We ran DFT-r2SCAN on GaNiF6 (space group R-3, #148) and found that its largest atomic moment is 2.20 μB, its magnetisation is 0.00 T and its lead of parallel spins over the best other order is -6 meV per magnetic atom.
When Nb3TaGd12O28 (space group C2/m, #12) is calculated with DFT-r2SCAN (remark: the magnetic order is undecided), the largest atomic moment is 6.87 μB, the magnetisation is 0.54 T and the lead of parallel spins over the best other order is -2 meV per magnetic atom.
When Mn5SiB2 (space group I4/mcm, #140) is calculated with r2SCAN+rVV10, the largest atomic moment is 2.35 μB, the magnetisation is 1.40 T, the size of the spin polarisation at Fermi level is 48 % and the lead of parallel spins over the best other order is 49 meV per magnetic atom. In experiments on it, the saturation moment per atom is 0.7662 μB (polycrystal, 5 K, SQUID magnetometry).
We ran DFT-r2SCAN on Co7Mn (space group P-6m2, #187) and found that its largest atomic moment is 3.32 μB, its magnetisation is 2.07 T, its size of the spin polarisation at Fermi level is 68 % and its lead of parallel spins over the best other order is 28 meV per magnetic atom.
When VF4 (space group P21/c, #14) is calculated with DFT-r2SCAN, the largest atomic moment is 0.74 μB, the magnetisation is 0.00 T and the lead of parallel spins over the best other order is -9.9 meV per magnetic atom.
When MnP2 (space group Pnnm) is calculated with DFT-r2SCAN, the largest atomic moment is 1.68 μB, the magnetisation is 0.00 T, the size of the spin polarisation at Fermi level is 0.00 % and the lead of parallel spins over the best other order is -48 meV per magnetic atom.
We ran DFT-r2SCAN on TaCr3Al24Ca16O64 (space group I-4, #82) and found that its largest atomic moment is 0.07 μB, its magnetisation is 0.01 T, its size of the spin polarisation at Fermi level is 64 % and its lead of parallel spins over the best other order is 24 meV per magnetic atom.
When MnCo5 (space group P-62m) is calculated with DFT-r2SCAN, the largest atomic moment is 3.39 μB, the magnetisation is 2.16 T, the size of the spin polarisation at Fermi level is 60 % and the lead of parallel spins over the best other order is 35 meV per magnetic atom.
When Pt8Ni (space group I4/mmm, #139) is calculated with DFT-r2SCAN, the largest atomic moment is 1.27 μB, the magnetisation is 0.25 T, the size of the spin polarisation at Fermi level is 13 % and the lead of parallel spins over the best other order is 15 meV per magnetic atom.
We ran r2SCAN+U on Mo8Sc7ZnBa16O48 (space group I4mm, #107) and found that its largest atomic moment is 0.55 μB, its magnetisation is 0.07 T and its lead of parallel spins over the best other order is 2.7 meV per magnetic atom.
We ran DFT-r2SCAN on Ir2UGe2 (space group P4/nmm, #129) and found that its largest atomic moment is 2.34 μB, its magnetisation is 0.00 T, its size of the spin polarisation at Fermi level is 0.00 % and its lead of parallel spins over the best other order is -125 meV per magnetic atom.
When Sn16MoCa47O16 (space group I4/mmm, #139) is calculated with DFT-r2SCAN, the largest atomic moment is 2.08 μB, the magnetisation is 0.00 T, the size of the spin polarisation at Fermi level is 0.00 % and the lead of parallel spins over the best other order is -4 meV per magnetic atom.
We ran DFT-r2SCAN on Y16NiRu15O48 (space group P-1) (remark: the magnetic order is undecided) and found that its largest atomic moment is 1.54 μB, its magnetisation is 0.18 T and its lead of parallel spins over the best other order is -3 meV per magnetic atom.
We ran r2SCAN+rVV10 on G-phase Al16Co7Hf6 and found that its largest atomic moment is 0.73 μB, its magnetisation is 0.17 T and its size of the spin polarisation at Fermi level is 39 %.
When Ti6ZnGa (space group Pm-3) is calculated with DFT-r2SCAN (remark: the magnetic order is undecided), the largest atomic moment is 0.36 μB, the magnetisation is 0.00 T, the size of the spin polarisation at Fermi level is 0.00 % and the lead of parallel spins over the best other order is -3 meV per magnetic atom.
We ran DFT-HSE06 on BaEuHfZrO6 (space group F-43m) (remark: the magnetic order is undecided) and found that its largest atomic moment is 6.91 μB, its magnetisation is 0.57 T and its lead of parallel spins over the best other order is 1 meV per magnetic atom.